{"formula": "Ca3GeN3", "sg": "R-3, No. 148", "xc": "r2SCAN", "electron effective mass [mₑ]": 0.88}
{"formula": "Hf2IrSi2", "sg": "Immm, No. 71", "case": "(1 0 0) slab, thickness t = 7.5 Å", "xc": "r²SCAN+SOC", "vacuum work function [eV]": 4.40}
{"formula": "RuPt", "sg": "P4/mmm, No. 123", "xc": "r2SCAN", "density of states within about 0.2 eV of the Fermi energy [states/eV per atom]": 1.330, "average Fermi velocity [10⁵ m/s]": 4.885}
{"formula": "wolframite-type ScNbO4", "sg": "P2/c", "case": "Ga substituting for Nb, 1 in 4", "experiment": "ScNbO4 (P2/c): optical gap = 4.8 eV (from a fit with excitons, not a Tauc plot, at room temperature, by diffuse reflectance, on a powder)", "xc": "HSE06", "theoretical largest spacing between adjacent energy levels near the Fermi level [eV]": 2.727, "theoretical HOMO-LUMO energy gap ΔE_HL [eV]": 1.794, "total magnetization of the cell [μ_B]": 2, "maximum spin magnetic moment on a single atom [μ_B]": 0.720}